Computed values

Crystal & Symmetry & System & Method & Remark & Result & expt. \\
\hline
Ba2GdSbO6 & Fm-3m & - & HSE06 & - & calculated bandgap energy 5.63 eV & band gap 4.46 eV (UV-Vis reflectance) \\
NaScAg2Cl6 & R3, rhombohedral & - & HSE06 & doubtful & average electron effective mass 2.38 mₑ & - \\
Hf4IrNi3 & R-3m, rhombohedral & in the Ti4IrNi3 lattice & HSE06 & - & density of states N(E) averaged over approximately EF ± 0.2 eV 0.695 states/eV per atom & - \\
AuRhS2 & P6_3/mmc, hexagonal & - & N12 & - & bulk modulus B0 116 GPa & - \\
Na2AgAuTe2 & P-6m2, hexagonal & - & MS0 & - & volume 26.4 Å³ per atom & - \\
BaZrPd2Sb2 & P-3m1, trigonal & -1.5% (0001) biaxial strain & r2SCAN & - & calculated bandgap energy 0.00 eV & - \\
InAl4NAs4 & Imm2, orthorhombic & - & SevenNet-0 (machine-learned potential) & - & volume 21.6 Å³ per atom & - \\
Si3Ge7 & I-4m2 & +2.4% uniaxial strain along [100] & HSE06 & - & calculated bandgap energy 0.68 eV & - \\
FePt4PdSb & P4/mmm, tetragonal & - & optPBE-vdW & doubtful: it includes the strain energy of another functional's geometry & E_f -0.21 eV per atom & - \\
Mg2Zn3S2Te3 & R3m & - & PET-MAD-S 1.6 (machine-learned potential) & - & volume 26.4 Å³ per atom & - \\
Co4Ni3Ir & P2/m, monoclinic & - & PBEsol+DMFT & - & max. long-lived d moment (PM state) 1.015 μ_B; highest instantaneous on-site magnetic moment of the d electrons 1.677 μ_B; effective mass enhancement 2.332 & - \\
ScAuAl & P-62c, hexagonal & -0.8% (10-10) biaxial strain & SG4 & - & volume 18.0 Å³ per atom & - \\
AuCu5 & Pmmn, orthorhombic & - & r2SCAN & - & density of states N(E) averaged over approximately EF ± 0.4 eV 0.285 states/eV per atom & - \\
PdSiS2Te & C2/m, monoclinic & - & HSE06 & - & calculated bandgap energy 1.65 eV & - \\
Ta & Fm-3m & - & PBEsol & - & D_calc 16.50 g/cm³; mean nearest-neighbor separation 2.953 Å; lattice parameter along the a axis 4.177 Å; average distance from the Ta site to its 12 nearest neighbors 2.953 Å & Ta (cubic, Im-3m): density 16.6 g/cm³ \\
Mg2Zr2AgPdIn2 & P-4m2, tetragonal & - & LDA & doubtful: it includes the strain energy of another functional's geometry & E_f -0.33 eV per atom & - \\